First-principles data

With r2SCAN+rVV10, we obtain for CaMgTe2 in R-3m, rhombohedral a volume of 29 Å³/atom. Calculations on Sc8Ti7N14 in C2/m, monoclinic with DFT-r2SCAN yield a bulk modulus of 226 GPa. With RPBE, we obtain for Cu9Hg4Be3Ge4Te20(001) in I-4, tetragonal an adsorption energy of H by RPBE of 0.82 eV, an adsorption energy of CO by RPBE of -0.45 eV and an adsorption energy of H less that of CO by RPBE of 1.27 eV. With DFT-r2SCAN, we obtain for CuPd7S8 in Pm, monoclinic a shear modulus of 33 GPa and a Young's modulus of 91 GPa. With DFT-r2SCAN, we obtain for Hf2TiO3N2 in Cmc2_1, orthorhombic a calculated band gap of 2.6 eV. With DFT-HSE06, we obtain for Cs2LiScAs2 in P-4m2, tetragonal a calculated least direct gap of 2.29 eV. With r2SCAN+rVV10, we obtain for BaPaReN4 in P4/nmm a density of 10.04 g/cm³, an energy above competing phases of 59 meV/atom, a cohesive energy of 6.28 eV/atom and a states at Fermi level of 0.50 per eV per atom. With DFT-r2SCAN, we obtain for Zr2Re7N14 in Ama2 a formation energy of -0.5 eV/atom. Calculations on Zn8Be8Ge15RuN32 in P-4, tetragonal with B3LYP yield a calculated band gap with spin-orbit coupling of 2.94 eV, a density of 5.50 g/cm³ and an energy above competing phases of 78 meV/atom. Calculations on KCuHfS3 in Cmcm, orthorhombic with DFT-HSE06 yield a calculated band gap of 1.7 eV. In the lab, KCuHfS3 (Cmcm) shows an optical gap of 1.7 eV (roughly, at an unstated temperature, by diffuse reflectance, on a powder). With DFT-r2SCAN, we obtain for MgZr7Al6 in P-6m2, hexagonal a bulk modulus of 106 GPa. With DFT-r2SCAN, we obtain for GaZr4N4(01-18) in R3m, rhombohedral a surface energy of 1.4 J/m2. With DFT-HSE06, we obtain for LaAlS3 in Pna2_1, orthorhombic a calculated band gap of 3.4 eV. Calculations on Y3Zr2Pt3 in P6_3/mcm, hexagonal with DFT-r2SCAN (remark: the magnetic order is undecided) yield a largest atomic moment of 0.07 μB, a magnetisation of 0.07 T, a size of the spin polarisation at Fermi level of 5 % and a lead of parallel spins over the best other order of 1 meV per magnetic atom. Calculations on BaSiO3 in P6_3/mmc, hexagonal with DFT-r2SCAN yield a shear modulus of 44 GPa and a Young's modulus of 116 GPa. Calculations on BeGa2O4 in R-3, rhombohedral with r2SCAN+rVV10 yield a shear modulus of 57 GPa and a Young's modulus of 152 GPa. Calculations on Ba6Al2O9(101) in I4/m, tetragonal with band alignment in G0W0 (on r2SCAN's bands) yield an ionisation energy by G0W0 at the most stable face of 5.72 eV and an electron affinity by G0W0 of 1.14 eV. With DFT-r2SCAN, we obtain for Pd2AuIn in I4/mmm, tetragonal a shear modulus of 45 GPa and a Young's modulus of 123 GPa. Calculations on Hf4Ru5Si in R-3m, rhombohedral with DFT-r2SCAN yield a bulk modulus of 219 GPa. With DFT-r2SCAN, we obtain for KLiMn2As2 in P4/nmm, tetragonal a bulk modulus of 35 GPa. Calculations on the neutral N vacancy in SiN in P6_3/mmc, hexagonal with DFT-r2SCAN yield a change of the net moment by a vacancy of 1 μB. With DFT-r2SCAN, we obtain for La2WO6(132) in Ccce, orthorhombic a surface energy of 0.8 J/m2. Calculations on AlTiAsO6 in P321, trigonal with DFT-r2SCAN yield a shear modulus of 120 GPa and a Young's modulus of 307 GPa. Calculations on Mg2SI2 in P-3c1, trigonal with r2SCAN+rVV10 yield a net magnetic moment of 0.0 μB/atom. Calculations on AgGa5S8 in P-4 with r2SCAN+rVV10 yield a formation energy of -0.7 eV/atom. Calculations on Ca5Pb2O8(001) in Immm, orthorhombic with DFT-r2SCAN yield a surface energy of 0.6 J/m2. With r2SCAN+rVV10, we obtain for Na6Ca(SO4)4 in P2_1/c, monoclinic a volume of 13 Å³/atom. Calculations on Yb2V2O7 in Fd-3m, cubic with DFT-r2SCAN yield a formation energy of -3.1 eV/atom. With DFT-r2SCAN, we obtain for the (20-1) surface of Nd2Os3B5 in C2 a surface energy of 2.0 J/m2. Calculations on Cs2Sr3Si4Te4O24 in R-3, rhombohedral with DFT-HSE06 yield a calculated least direct gap of 4.87 eV. With DFT-r2SCAN, we obtain for WMn2B4 in Immm, orthorhombic a net magnetic moment of 0.6 μB/atom. Calculations on AgGa11O12F12(100) in C2, monoclinic with r2SCAN+rVV10 (remark: a learned potential puts a cut that couldn't be used 0.12 J/m² lower) yield a semilocal electron affinity of 6.84 eV and a semilocal ionisation energy of 8.15 eV.